Computed values

crystal & space group & case & method & result & measured \\
\hline
orthorhombic ZrCl3Br & No. 31 & - & rVV10 & calculated smallest direct gap 3.643 eV & - \\
monoclinic Cu2InAlO4 (copper indium aluminum oxide) & No. 12 & - & LC-ωPBE+SOC & calculated smallest direct gap 8.220 eV & - \\
orthorhombic Y2ScInN4 (yttrium scandium indium nitride) & No. 65 & at 2.5 gigapascals & HSE06 & calculated smallest direct gap 1.913 eV & - \\
Mg2GaBiO6 & R3 & -3% biaxial strain in the (10-10) plane & GW (G₀W₀@HSE06) & calculated smallest direct gap 3.783 eV & - \\
Sr2OS & R-3m & - & optB88-vdW & calculated smallest direct gap 2.842 eV & - \\
rhombohedral GaAl3BAs5 & No. 160 & in the unit cell of InAl3BAs5 & GW (G₀W₀@r²SCAN) & calculated smallest direct gap 0.943 eV & - \\
rhombohedral CdMg6S7 (cadmium magnesium sulfide) & No. 160 & - & DD-RSH-CAM & calculated smallest direct gap 4.338 eV & - \\
monoclinic nitrogen & No. 15 & -2% axial strain in the [001] direction & HSE06+D3(BJ) & calculated smallest direct gap 9.676 eV & N2 (Pa-3): optical gap 8.5 eV (film, 6 K, VUV absorption) \\
Cs3NaS & Pm-3m & - & PBEsol & calculated smallest direct gap 0.604 eV & - \\
trigonal ordered Mg0.5Zn0.5S & No. 156 & at 8 gigapascals & MS2 & calculated smallest direct gap 3.292 eV & - \\
RbHS & Cmcm & -1% biaxial strain in the (001) plane & HSE06 & calculated smallest direct gap 4.194 eV & - \\
Ta2O5 & Cmmm & - & B3PW91 & calculated smallest direct gap 4.450 eV & Ta2O5 (Amm2): band gap 4.0 eV (powder, diffuse reflectance) \\
orthorhombic bismuth trisulfide & - & -0.8% axial strain in the [001] direction & HSE06+D3(BJ) & calculated smallest direct gap 1.884 eV; energy relative to the unstrained cell 0.310 meV/atom; uniaxial stress, positive in tension -0.551 GPa & Bi2S3 (Pnma): smallest direct gap 1.7 eV (electrodeposited film) \\
monoclinic ScYTl2Te3S & No. 6 & - & PBEsol & calculated smallest direct gap 0.487 eV & - \\
rhombohedral Mg3BeSTe3 & No. 160 & - & B3LYP & calculated smallest direct gap 3.142 eV; shear modulus (Hill average) 21.02 GPa; Young's modulus (Hill average) 54.27 GPa; elastic constant C11 75.86 GPa; elastic constant C12 32.05 GPa; elastic constant C13 23.53 GPa & - \\
LiAlC & F-43m & - & LC-ωPBE & calculated smallest direct gap 9.444 eV & - \\
Sr2SeH2 & P-3m1 & - & BEEF-vdW & calculated smallest direct gap 2.853 eV & - \\
monoclinic Rb2H2Te & No. 15 & +1.6% isotropic strain within the (100) plane & DD-RSH-CAM & calculated smallest direct gap 5.083 eV & - \\
zinc-blende CdTe & F-43m & +2% biaxial strain in the (110) plane, other dimensions held & r²SCAN & calculated smallest direct gap 0.978 eV & CdTe (F-43m): band gap 1.4 eV (p-type electrode) \\
CaHAs & Pnma & - & TASK & calculated smallest direct gap 1.437 eV & - \\
monoclinic Na2Au2SnPbO4 & No. 5 & - & HSE06 & calculated smallest direct gap 1.776 eV & - \\
tetragonal Zn4As2IBr & No. 82 & - & evGW0@r²SCAN & calculated smallest direct gap 2.495 eV & - \\
monoclinic CuBO2 & No. 12 & - & HSE06 & calculated smallest direct gap 3.685 eV & - \\
monoclinic Na2ZnSnSeTe3 & No. 8 & - & HSE06 & calculated smallest direct gap 1.102 eV & - \\